hexagonal BMgSc in P63/mmc, #194 / DFT-r2SCAN / formation energy: -0.4 eV per atom
monoclinic As2S4SeTi in C2, #5 / vdW-DF-cx / volume: 22 Å³ per atom
rhombohedral Ca2NaP in R-3m, #166 / DFT-HSE06 / formation energy: -0.7 eV per atom
scheelite-type O4PbW / DFT-HSE06 / calculated least direct gap: 4.71 eV / calculated band gap with spin-orbit coupling: 4.30 eV / density: 8.25 g/cm³ / energy above competing phases: -53 meV/atom; vs measured: optical gap = 4.2 eV (room-temperature reflectance maximum), optical gap = 3.8 eV (Urbach fit of room-temperature absorption edge), density = 8.46 g/cm³ (given as specific gravity)
rhombohedral B2Na2O6Ti in R-3m, #166 / DFT-HSE06 / calculated least direct gap: 3.70 eV
tetragonal AsMnY in P4/nmm, #129 / DFT-r2SCAN / volume: 20 Å³ per atom
rhombohedral Ba2CdO2S in R3m, #160 / DFT-HSE06 / calculated band gap: 3.1 eV
orthorhombic Ba3CuO5Sr in Imm2, #44 / DFT-r2SCAN / volume: 18 Å³ per atom
monoclinic MnO5S in C2/c, #15 / r²SCAN+rVV10 / density: 3.65 g/cm³ / cohesive energy: 4.55 eV/atom
CsRbAu2 in Fm-3m / DFT-r2SCAN / volume: 37 Å³ per atom
tetragonal AlGeMn in I4/mmm, #139 / DFT-r2SCAN / magnetic moment: 0.0 μB per atom; vs measured: AlGeMn (Cu2Sb type, P4/nmm): saturation moment per atom = 0.567 μB
tetragonal Cr2O6Ta in P42/mnm, #136 / DFT-PBE / bulk modulus: 222 GPa
Rb3Cr4F12 in P1 / r²SCAN+U / density: 4.07 g/cm³
orthorhombic IrO3 in Pnma, #62 / r²SCAN+rVV10 / volume: 11 Å³ per atom
monoclinic Co2Cu5O7 in C2/m, #12 / r²SCAN+U / volume: 10 Å³ per atom
Zr5Os3C in P4/mmm / DFT-r2SCAN / formation energy: -0.6 eV per atom
cubic CoY(110) surface in Pm-3m, #221 / DFT-r2SCAN / surface energy: 1.5 J/m²
Mg2TiO4 in Pnma / DFT-r2SCAN / bulk modulus: 115 GPa; vs measured: Mg2TiO4 (cubic inverse spinel, Fd-3m): bulk modulus = 148 GPa (powder, 300 K, high-pressure XRD)
orthorhombic Cd2Ir in Cmcm, #63 / DFT-r2SCAN / volume: 21 Å³ per atom
tetragonal CoGa2Ni in P4/mmm, #123 / DFT-r2SCAN / volume: 12 Å³ per atom
AgO in P21/c / DFT-HSE06 / calculated band gap: 0.9 eV; vs measured: band gap = 1.1 eV (upper end of a quoted experimental range)
orthorhombic F6NaRbZr in Pnma, #62 / r²SCAN0 / formation energy: -3.7 eV per atom
trigonal AlKMo2O8 in P-3m1, #164 / DFT-HSE06 / calculated band gap: 5.4 eV
monoclinic Mn2MoO5 in C2/m, #12 / r²SCAN+U / largest atomic moment: 4.08 μB / magnetisation: 0.00 T / lead of parallel spins over the best other order: -33 meV per magnetic atom